optB88-vdW gives the (100) surface of KFeAgF6 [C2] (8.8 Å film) a largest spin moment on one atom of 4.013 μB.
PBEsol gives a neutral W-on-Y antisite in LiYW2O8 [P2/c, #13] (48-atom cell) (remark: doubtful: differences from other cells or methods may come from unequal k-meshes, smearings or other settings) a largest spin moment on one atom of 1.083 μB.
MGGAC predicts that GdTlSe2 [R-3m, #166] has a largest spin moment on one atom of 6.817 μB.
HSE06 gives MgHg2MnTe4 [P-4m2, #115] a largest spin moment on one atom of 4.659 μB.
r2SCAN+rVV10 gives Rb2AgCrCl6 [Fm-3m, #225] a largest spin moment on one atom of 2.837 μB.
r2SCAN predicts that CoAl2TeO8 [Cmmm] has a largest spin moment on one atom of 0.655 μB.
EV93 gives α-CoC4N6 a largest spin moment on one atom of 0.916 μB. In experiments on it, the ordered moment is 2.67 μB (for Co, neutron powder diffraction).
HSE06 gives the (11-20) surface of La2FePdO6 [R-3] (11.3 Å film) (remark: not the ground state) a largest spin moment on one atom of 3.937 μB.
r2SCAN gives Na2Li2NpO5 [Cm, #8] a largest spin moment on one atom of 0.960 μB.
optB88-vdW gives Ti2Nb2Mo2CoCu [P-4m2, #115] (remark: doubtful: the smearing may have much effect on the result) a largest spin moment on one atom of 0.002 μB.
MS0 gives Rb3FeO3 [C2/m, #12] a largest spin moment on one atom of 3.875 μB.
r2SCAN predicts that Cr4NiGaS8 [I-4m2] has a largest spin moment on one atom of 2.873 μB.
Hartree-Fock gives MgV2O5 [Cmcm, #63] a largest spin moment on one atom of 0.856 μB.
BEEF-vdW gives Rb2VCl3F [Immm, #71] (remark: not the ground state) a largest spin moment on one atom of 2.665 μB.
HSE06 gives a substitutional Mo impurity at the Sn site in SrSnO3 [Imma, #74] (1 in 8) (remark: doubtful: two programs disagree under PBEsol) a largest spin moment on one atom of 1.248 μB.
HLE16 predicts that Ba2CrO3F [P4/nmm, #129] has a largest spin moment on one atom of 3.246 μB.